First-principles data

When Ba3Cu6SiGe2 [C2/c, #15] is calculated with HSEsol, the density of states within about 0.4 eV of the Fermi level is 0.327 states/eV per atom.

We ran DFT-PBEsol on Cu2HgSnSe2Te2 [P1, #1] (P1 atomic arrangement with 67% mixed pairs) and found that its volume is 27 Å³ per atom.

When V8CrMo3 [C2/m, #12] (+0.5% (100) biaxial strain) is calculated with DFT-r2SCAN, the longest distance from V to its first shell of neighbours is 3.081 Å and the strain normal to the (100) plane is -0.508 %.

We ran DFT-PBEsol on Sc3TaCo4 [P4/mmm, #123] (-2% (001) biaxial strain) and found that its density of states within about 0.2 eV of the Fermi level is 0.763 states/eV per atom, its energy relative to the unstrained cell is 8.082 meV/atom and its mean in-plane stress, positive in tension is -3.878 GPa.

We ran r²SCAN+rVV10 on Ga4N2PSb [Cm, #8] and found that its formation energy is 0.1 eV per atom.

We ran rVV10 on C18H14O2Se2 [P-1, #2] (+0.75% (010) biaxial strain) (remark: doubtful) and found that its hole mass (harmonic mean over directions) is 1.600 m_e.

When C10H10I4N2Pt [C2/m, #12] is calculated with r²SCAN+D3(BJ), the lowest optical phonon at the zone centre (negative if imaginary) is 31.20 cm⁻¹.

We ran MACE-MPA-0 (machine-learned potential) on SnHgSeTe [I-4m2, #119] (remark: without LO-TO splitting) and found that its highest zone-center phonon is 107 cm⁻¹.

We ran LAK on Al3PAs2 [I-4m2, #119] and found that its volume is 23 Å³ per atom.

When Cu4ZrSnSe6 [Cm, #8] (same cell size and shape as Cu4ZrSnS6) is calculated with DFT-r2SCAN, the density of states within about 0.4 eV of the Fermi level is 0.298 states/eV per atom.

We ran DD-r²SCANH on 4H-tin(IV) sulfide [P6_3mc, #186] (-2% axial strain in the [11-20] direction) and found that its calculated band gap is 2.4 eV. When unstrained SnS2 (4-layer polytype, P63mc) is measured, the band gap is 2.22 eV (optical absorption).

We ran DFT-HSE06 on CsKMg2BiSb [Aem2] and found that its calculated smallest direct gap is 1.315 eV.

When NdSBr [P4/nmm, #129] is calculated with HSE06+SOC, the magnetic moment is 1.0 μB per atom.

We ran EAM (force field) on TiCo7 [P-6m2, #187] and found that its elastic constant C44 is 55.88 GPa, its Poisson's ratio (Hill average) is 0.348, its longitudinal speed of sound in a polycrystal is 5.552 km/s, its transverse speed of sound in a polycrystal is 2.679 km/s and its elastic Debye temperature is 393.1 K.

When Ca2Fe2N3 [C2/m, #12] is calculated with MVS, the density of states within about 0.2 eV of the Fermi level is 0.614 states/eV per atom.

We ran DFT-HSE06 on MnFe5Ga4 [P4/mmm, #123] (remark: doubtful: it relaxed to a cell whose proportions differ from the given one's by over 8%) and found that its volume is 14 Å³ per atom.